Simulation summary

formula	space group	system	functional	remark	result	measured
GaCu3	#221	-	PBEsol	without LO-TO splitting	top zone-centre optical mode 235 cm^-1	-
MgAg4Zn2Ga	#123	-	PBEsol	-	K0 98 GPa	-
Al4NP2Sb	#156	-	PBEsol	-	computed band gap 0.0 eV	-
Zr7Cr	#65	-	HSE06	-	volume per atom 22 Å³/atom	-
hexagonal Sb2Te	#164	+1% biaxial strain in the (0001) plane	rev-vdW-DF2	-	average DOS within approximately ±0.2 eV of the Fermi level 0.063 states/eV per atom; E(ε) − E(0) 1.324 meV/atom; ⟨σ∥⟩ (tension positive) 0.707 GPa	-
C14 Be2W	#194	-	PBEsol	-	volume per atom 10 Å³/atom	-
TlClBr2	#1	-	PET-MAD-S 1.6+D3(BJ) (machine-learned potential)	-	ΔHf -0.8 eV per atom	-
KRbMg2Sb2	#99	-	PBEsol	-	highest zone-center phonon frequency of the computed cell 266.4 cm^-1	-
Cd2AgAlTe4	#121	-	PET-OMAD-S (machine-learned potential)	-	volume per atom 32 Å³/atom	-
Ba2La2Te3S	Cm	-	PET-OMAD-S (machine-learned potential)	-	polycrystalline shear wave velocity 1.971 km s⁻¹; Debye characteristic temperature from elastic data 201.9 K	-
cubic KTO	-	-	rMS-RPBEl	-	volume per atom 13 Å³/atom	volume = 12.69 Å³/atom (298 K, diffraction)
Cs2LiInCl6	#164	-	PBEsol	-	volume per atom 28 Å³/atom	Cs2LiInCl6 (R-3m): volume = 28.02 Å³/atom (diffraction)
SnGe7As8Se8	#3	-	LDA	-	ΔHf -0.1 eV per atom	-
tin triphosphide	#25	-	PBEsol+D3(BJ)	-	volume per atom 18 Å³/atom	SnP3 (R-3m): volume = 20.65 Å³/atom (diffraction)
Fe2Co	#164	-	EAM (force field)	-	lowest ω_opt(Γ) (< 0 if imaginary) 144.9 cm^-1	-
Fe2GaB2	#10	-	r²SCAN	-	crystal density 7.378 g/cm³; ⟨dNN⟩ 2.000 Å	-
Rb2Sr2AsSb	#99	-	M06	-	computed band gap 2.1 eV	-
LaIn2AuO6	P-1	-	HSE06	-	polycrystalline shear wave velocity 2.605 km s⁻¹; Debye characteristic temperature from elastic data 362.1 K	-
Ta3MoAu2	#38	-	rSCAN	-	average DOS within approximately ±0.4 eV of the Fermi level 0.606 states/eV per atom	-
xenon difluoride	#139	at 2 GPa	vdW-DF3-opt1	without LO-TO splitting	top zone-centre optical mode 479 cm^-1	-
Al2S2BrI	#25	-	MACE-MPA-0+D3(BJ) (machine-learned potential)	-	G_Hill 20.08 GPa; Young's modulus E in the Hill approximation 48.11 GPa; ν_VRH 0.198	-
K2Ba2AsP	#115	-	DD-r2SCANH	-	computed band gap 2.2 eV	-
InAl5As3P3	P3m1	-1% biaxial strain in the (0001) plane	r²SCAN	-	computed band gap 0.9 eV	-
TiSnPtS6	#156	+1.8% shear strain between [1-100] and [11-20]	rVV10	doubtful: the cells may differ in a second way, such as a distortion that only some of them made, so their differences needn't come from the stated change	lowest ω_opt(Γ) (< 0 if imaginary) 24.25 cm^-1	-
GaClBrI	#11	-	HSE06+D3	-	computed band gap 4.2 eV	-
HgZn3S4	#160	-	r²SCAN	without LO-TO splitting	top zone-centre optical mode 340 cm^-1	-
AlCu	#65	-	HSE06	-	volume per atom 15 Å³/atom	AlCu (C2/m): volume = 14.03 Å³/atom (diffraction)
CsZnAs	#63	-	r²SCAN	-	highest zone-center phonon frequency of the computed cell 229.4 cm^-1	-
TaWV4	#65	-	HSE12s	doubtful: it relaxed to a cell whose proportions differ from the given one's by over 8%	average DOS within approximately ±0.2 eV of the Fermi level 0.883 states/eV per atom	-
InAlO3	#161	-	LDA (VWN)	-	computed band gap 2.4 eV	-
CdSc2SeTe3	#1	-	vdW-DF2	-	polycrystalline shear wave velocity 1.393 km s⁻¹; Debye characteristic temperature from elastic data 137.7 K	-
ZrRuNiMg	#216	-	r²SCAN	-	average DOS within approximately ±0.2 eV of the Fermi level 0.301 states/eV per atom; mean magnitude of the group velocity on the Fermi surface 3.677 10⁵ m/s; unscreened plasma energy averaged over polarisation directions 2.711 eV; ρ × λ (directional average) 25.90 10⁻¹⁶ Ω m²	-